First-principles data

According to GW (G₀W₀@PBE), GaAlAs2 (space group Pmc21) has a theoretical energy band gap of 1.75 eV. In the lab, unstrained SiZrO4 (amorphous) shows a band gap of 6.0 eV. According to PBE0@PBE, SiZrO4 (space group I-4m2, tetragonal) (-3.6% biaxial strain parallel to (001), zero out-of-plane strain) has a theoretical energy band gap of 5.82 eV. As measured, Ni3TeO6 (R3) has a band gap of 2.6 eV (single crystal, optical transmittance). At the mBJ level, Ni3TeO6 (space group R3, rhombohedral) (FM state) shows a theoretical energy band gap of 2.53 eV. According to PBE0, B20 CoSi has a theoretical energy band gap of 0.45 eV. According to HSE06@PBE, Cd6S5Se (space group P3m1, trigonal) has a theoretical energy band gap of 1.63 eV. According to LAK, WHfO4 (space group Cmmm, orthorhombic) (+2.4% biaxial strain parallel to (001), zero out-of-plane strain) has a theoretical energy band gap of 0.00 eV. According to PBE0@PBE, YZn3PAs2 (space group P-6m2, hexagonal) has a theoretical energy band gap of 2.00 eV. At the DFT (PBE) level, TiTa5Pt6 (space group P2/m) (at 12 GPa) shows a theoretical energy band gap of 0.00 eV. At the HSE06@PBE level, Ga8SeS7 (space group P3m1) (at 2 GPa) shows a theoretical energy band gap of 1.97 eV. According to DFT (PBE), Na2LiF3 (space group P-3m1, trigonal) has a theoretical energy band gap of 6.59 eV. At the HSE03 level, Ba2LaTaO6 (space group R-3, rhombohedral) shows a theoretical energy band gap of 4.89 eV. According to DFT (r2SCAN), GaAlN2 (space group R3m, rhombohedral) (ordered R3m structure with 38% unlike-atom pairs) has a theoretical energy band gap of 3.08 eV.